First-principles data

According to DFT-r2SCAN, LiRhP$_{2}$O$_{7}$ (P2$_{1}$) has a V/N of 11.7 Å3/atom.
According to r2SCAN+U, CsRb2UBr6 (P21/c) has a V/N of 43.0 Å3/atom.
According to DFT-r2SCAN, Ba$_{3}$Pt$_{4}$In$_{4}$ (Immm) has a V/N of 25.3 Å3/atom.
At the DFT-r2SCAN level, TmPd2Sn (Fm-3m) shows a V/N of 18.6 Å3/atom. Experiment gives it a volume of 19.14 Å³/atom (diffraction).
According to r2SCAN+rVV10, Mg(BC4N4)2·6H2O (P-1) has a V/N of 11.7 Å3/atom.
According to DFT-r2SCAN, YNi2Si (Pnma) has a V/N of 15.0 Å3/atom.
According to r2SCAN+rVV10, VF5 (P212121) has a V/N of 12.5 Å3/atom. In experiments on VF5 (Pnma), the volume is 14.16 Å³/atom (diffraction).
According to r2SCAN+rVV10, Sc(NO$_{3}$)$_{3}$ (P2$_{1}$/c) has a V/N of 11.1 Å3/atom.
At the DFT-r2SCAN level, BaInGe (P3m1) shows a V/N of 31.8 Å3/atom.
According to DFT-r2SCAN, NbNiP$_{8}$ (P$\bar{3}$1c) has a V/N of 15.3 Å3/atom.
According to DFT-r2SCAN, ZrTi$_{2}$Pd$_{8}$ (C2/m) has a V/N of 15.5 Å3/atom.
According to r2SCAN+rVV10, Pb$_{2}$CdSnCl$_{8}$ (P2/m) has a V/N of 29.3 Å3/atom.
At the DFT-r2SCAN level, BaPd$_{3}$Sb$_{2}$ (C2/m) shows a V/N of 23.6 Å3/atom.
At the DFT-r2SCAN level, SrLaRhO$_{4}$ (I4mm) shows a V/N of 13.9 Å3/atom.
At the DFT-r2SCAN level, Sr$_{2}$AgZn (Amm2) shows a V/N of 31.6 Å3/atom.
At the r2SCAN+rVV10 level, Au3SnBi2 (Cmcm) shows a V/N of 24.4 Å3/atom.
According to DFT-r2SCAN, Ca$_{2}$Pt$_{2}$Ag (Immm) has a V/N of 21.6 Å3/atom.
At the DFT-r2SCAN level, LaCo$_{2}$Si (P6$_{3}$/mmc) shows a V/N of 18.5 Å3/atom.
According to DFT-r2SCAN, Na$_{3}$U$_{2}$NpN$_{6}$ (C2/m) has a V/N of 15.0 Å3/atom.
At the DFT-r2SCAN level, Nb2Ni3Pt4 (C2/m) shows a V/N of 14.1 Å3/atom.
At the DFT-r2SCAN level, CrCoNi$_{2}$ (I$\bar{4}$m2) shows a V/N of 11.0 Å3/atom.
According to DFT-r2SCAN, SrCaNF (R3m) has a V/N of 17.1 Å3/atom.
According to r2SCAN+rVV10, Tl$_{3}$Ce$_{2}$ZrSe$_{6}$ (C2/m) has a V/N of 29.1 Å3/atom.
At the DFT-r2SCAN level, Mn$_{3}$FeS$_{6}$ (R$\bar{3}$) shows a V/N of 17.7 Å3/atom.
According to DFT-r2SCAN, Ba$_{2}$CaWO$_{6}$ (R$\bar{3}$) has a V/N of 14.8 Å3/atom. Experimentally, Ba2CaWO6 (I4/m) has a volume of 14.76 Å³/atom (diffraction).
At the DFT-r2SCAN level, Sc$_{3}$Co$_{7}$Zn$_{2}$ (R$\bar{3}$m) shows a V/N of 13.8 Å3/atom.
According to r2SCAN+rVV10, Cs$_{6}$AuH$_{3}$F$_{2}$ (C2/m) has a V/N of 31.6 Å3/atom.
At the r2SCAN+U level, InMoO$_{4}$ (P$\bar{3}$m1) shows a V/N of 18.1 Å3/atom.
According to r2SCAN+rVV10, Ca$_{2}$La$_{3}$Sb$_{3}$ (P6$_{3}$/mcm) has a V/N of 31.6 Å3/atom.
According to DFT-r2SCAN, CeThO$_{4}$ (P4/mmm) has a V/N of 14.0 Å3/atom.
At the DFT-r2SCAN level, GaAsO$_{3}$ (R3m) shows a V/N of 12.4 Å3/atom.
At the DFT-r2SCAN level, Rh$_{12}$Ir$_{3}$Cu (P4/mmm) shows a V/N of 13.7 Å3/atom.